According to optB88-vdW, TiW7 [P4/mmm] has a density of states within about 0.4 eV of the Fermi level of 0.437 states/eV per atom.
According to HSE06, a (110) slab of SnSe [I4/m] (thickness t = 12.1 Å) has an ionization potential of 5.56 eV. When SnSe (orthorhombic (GeS-type, Pnma)) is measured, the ionisation energy is 4.92 eV ((100) face, XPS secondary cut-off).
At the r²SCAN level, β-Nb2C shows a lattice constant a of 5.431 Å and a lattice constant c of 4.949 Å. When it is measured, a = 5.417, c = 4.972 Å (hexagonal).
According to r²SCAN+D3(BJ), the (110) surface of Y4Ag3Zn [P4/mmm] (5.0 Å film) (remark: doubtful: it includes the strain energy of another functional's geometry) has a surface energy of 1.30 J/m2.
According to HSE12s, a neutral Sc vacancy in Sc2FePt [Fm-3m] (32-atom cell) has a density of states within about 0.4 eV of the Fermi level of 0.376 states/eV per atom.
At the PET-OMAD-S (machine-learned potential) level, a Ga dopant on a Zn site (site 1 of 3) in Ba2MgAg3Zn4 [C222] (sublattice concentration 1/12) shows a substitution energy of -0.30 eV.
According to r²SCAN+D3(BJ), Nb2TeSeS2 [Pm] (remark: doubtful: it includes the strain energy of another functional's geometry) has an energy of mixing from NbSeS and NbTeS in the R3m structure of -7.049 meV/atom.
At the PBEsol level, a (010) film of NiYb (about 10 Å thick, with Cu for the outermost Ni) (remark: doubtful) shows a work function of 3.30 eV.
At the EV93 level, a neutral La vacancy (next to 4 S, 1 Se and 4 Te) in a sheet of La2SeSTe4 (32-atom cell) (remark: doubtful) shows a work function of 4.75 eV.
According to r²SCAN+rVV10, a Ta dopant on a Ti site in Ti2Co3Ni [R-3m] (sublattice concentration 1/8) has a spin polarisation near the Fermi level of -24.54 %, a net spin moment of the cell of 11.44 μB and a largest spin moment on one atom of 1.570 μB.
According to PBEsol, a Ga dopant on a Pt site in Pt3Al [Pm-3m] (sublattice concentration 1/24) has a density of states within about 0.4 eV of the Fermi level of 0.471 states/eV per atom.
According to PBEsol, a (110) slab of CrMn2Co [P4/mmm] (thickness t = 8.1 Å) (remark: doubtful) has a surface energy of 2.88 J/m2.
According to r²SCAN, a (010) slab of alpha-OsP4 [P2_1/c] (thickness t = 18.7 Å) has an ionization potential of 5.54 eV.
According to HISS, neutral H at an interstitial site in Pd2InF8 [C2/m] (simulation box of 33 atoms) (remark: doubtful: the average over energy may be far from the value at the Fermi level itself, and can even change the other way) has a density of states within about 0.4 eV of the Fermi level of 0.103 states/eV per atom.
At the rev-vdW-DF2 level, Re2SeTe3 [P-1] (remark: doubtful: it includes the strain energy of another functional's geometry) shows a formation energy of -0.05 eV/atom.
At the WC level, a (101) slab of CaCu4Zn2 [I4/mmm] (thickness t = 7.8 Å) shows a calculated band gap of 0.00 eV.